formula & space group & system & observed & functional & remark & result \\
\hline
Pb3CdS4 & Imm2 & (100) surface, 10.1 Å film & - & SG4 & doubtful: it includes the strain energy of another functional's geometry & surface formation energy 0.47 J/m^2 \\
AlPdMg₂ & P6₃/mmc, no. 194 & (0001) facet, 8.6 Å thick film & - & DFT-PBEsol & - & surface formation energy 0.88 J/m^2 \\
Co₄RuZr₅ & P4/mmm, no. 123 & - & - & MACE-MPA-0 (machine-learned potential) & - & atomic volume 16.6 Å3/atom \\
Bi₂Sb₄Se₃Te₆ & P3m1, no. 156 & point defect Pb_Bi (next to 6 Te), 1/6 substitution & - & HSE06+D3(BJ) & doubtful: it includes the strain energy of another functional's geometry & energy of substitution 0.21 eV \\
MoZrN & P4/nmm, no. 129 & (101) facet, 11.8 Å thick film & - & DFT-PBEsol & - & near-Fermi-level density of states (DOS, window half-width ≈ 0.2 eV) 0.582 states/eV per atom \\
ordered GaP₀.₅Sb₀.₅ & Cm, no. 8 & (010) facet, 4.1 Å thick film & - & DFT-PBEsol & - & surface formation energy 0.51 J/m^2 \\
NaGe6 & Cmcm & - & - & DFT-HSE06 & - & heat of formation 0.04 eV per atom \\
ordered YGa₁.₅Al₁.₅ & R3̄m, no. 166 & point defect Y_Al×, 32-atom supercell & - & DFT-HSE06 & - & near-Fermi-level density of states (DOS, window half-width ≈ 0.4 eV) 0.309 states/eV per atom \\
GaNi₈Pt₂ & C2/m, no. 12 & - & - & HISS & - & near-Fermi-level density of states (DOS, window half-width ≈ 0.4 eV) 0.263 states/eV per atom; spin polarization P close to the Fermi level -13.48 %; maximum spin magnetic moment on a single atom 0.971 μ_B \\
AuRbCsP & Ama2, no. 40 & - & - & DFT (LDA) & - & hole conductivity effective mass (directional harmonic mean) 1.319 m_0 \\
HfVO4 & C2/m & (100) surface, 6.0 Å film & - & DFT-PBEsol & - & VBM depth below vacuum 4.81 eV \\
SrS3 & P-421m & (100) surface, 10.0 Å film & - & DFT-PBEsol & - & surface formation energy 0.43 J/m^2 \\
AgCd2AlSe4 & I-42m & neutral Al vacancy, 32-atom cell & - & DFT-r2SCAN & - & average nearest-neighbor outward relaxation at the defect site -0.068 Å; maximum atomic displacement in the host lattice 0.183 Å \\
RbTe & P6̄2m, no. 189 & - & - & vdW-DF2 & - & heat of formation -0.94 eV per atom \\
Hf₂N & Pnnm, no. 58 & (010) facet, 13.6 Å thick film & - & DFT-HSE06 & - & near-Fermi-level density of states (DOS, window half-width ≈ 0.2 eV) 0.440 states/eV per atom \\
PdRa₂O₃ & Immm, no. 71 & (001) facet, 13.5 Å thick film & - & DFT-HSE06 & - & calculated band gap 1.59 eV \\
Zn₂IrMg₂ & C2/c, no. 15 & - & - & DFT-PBEsol & - & heat of formation -0.24 eV per atom \\
InSiTe₃ & P3̄1m, no. 162 & point defect W_Si, 1/6 substitution & - & r2SCAN+rVV10 & - & unit-cell parameter a 7.143 Å; cell length c 6.840 Å; average distance from the dopant site to its 4 nearest neighbors 2.585 Å; volume change per atom -3.708 % \\
LiScPdSn & F-43m & neutral Sn vacancy, 32-atom cell, from the pure elements & - & DFT-HSE06 & doubtful: it includes the strain energy of another functional's geometry & ΔEf 4.16 eV \\
ScAl2Si2 & P-3m1 & (10-11) surface, 9.3 Å film & - & SCAN+rVV10 & - & work function φ 3.72 eV \\
Rh8Pt & I4/mmm & (100) surface, 8.1 Å film & - & r2SCAN+SOC & - & calculated band gap 0.00 eV \\
SnGa₂Ag₉ & P4/mmm, no. 123 & point defect Pd_Ag (site 2 of 4), 1/18 substitution & - & DFT-r2SCAN & doubtful & near-Fermi-level density of states (DOS, window half-width ≈ 0.4 eV) 0.331 states/eV per atom \\
Y₄Ba₃O₉ & R3, no. 146 & - & a = 6.11, c = 25.187 Å (293 K, X-ray and neutron powder diffraction) & DFT-PBEsol & - & unit-cell parameter a 6.047 Å; cell length c 25.29 Å \\
ZrTl₂Se₃ & P2₁/m, no. 11 & (010) facet, 4.0 Å thick film & - & HSE03 & - & VBM depth below vacuum 5.85 eV \\